{"compound": "Gd3B2N4", "space_group": "Immm", "method": "r2SCAN meta-GGA", "remark": "the magnetic order is undecided", "net magnetic moment μ [Bohr magnetons per atom]": 0.00}
{"compound": "Th2MgGe2", "space_group": "P4/mbm", "system": "(211) surface", "method": "r2SCAN meta-GGA", "E_surf [J/m^2]": 1.16}
{"compound": "Sc2GaTe", "space_group": "R-3m", "system": "V_{Ga}^{×} center, gallium chemical potential at its upper limit", "method": "r2SCAN+rVV10", "formation energy E_f [eV]": 1.75}
{"compound": "LaAuCd", "space_group": "P-62m", "method": "r2SCAN meta-GGA", "enthalpy of formation [eV atom⁻¹]": -0.74}
{"compound": "TmZr2Pd9", "space_group": "P4/mmm", "method": "r2SCAN meta-GGA", "enthalpy of formation [eV atom⁻¹]": -0.91}
{"compound": "Cs2BaP2O7", "space_group": "P21/c", "method": "r2SCAN+rVV10", "enthalpy of formation [eV atom⁻¹]": -2.76}
{"compound": "Pd3Bi2S2", "space_group": "I213", "system": "(110) surface", "method": "RPBE", "E_ads(H) from RPBE [eV]": -0.16, "adsorption energy of OOH calculated with the RPBE functional [eV]": 3.529, "relative adsorption energy E_ad(H) − E_ad(OOH) at the RPBE level [eV]": -3.69}
{"compound": "Sc3Rh4Ga", "space_group": "R-3m", "method": "r2SCAN meta-GGA", "elastic shear modulus [GPa]": 70, "Young modulus [GPa]": 183}
{"compound": "La8P4Se3", "space_group": "C2/m", "method": "r2SCAN meta-GGA", "net magnetic moment μ [Bohr magnetons per atom]": 0.00}
{"compound": "rocksalt LaSb", "experimental value": "volume 34.35 Å³/atom (diffraction)", "method": "DFT-LDA", "mean atomic volume [Å³ per atom]": 32.8}
{"compound": "ZrIn31Sb32", "space_group": "P-43m", "method": "r2SCAN+rVV10", "elastic shear modulus [GPa]": 20, "Young modulus [GPa]": 52}
{"compound": "GeNbTe6", "space_group": "P-1", "method": "r2SCAN+rVV10", "enthalpy of formation [eV atom⁻¹]": -0.23}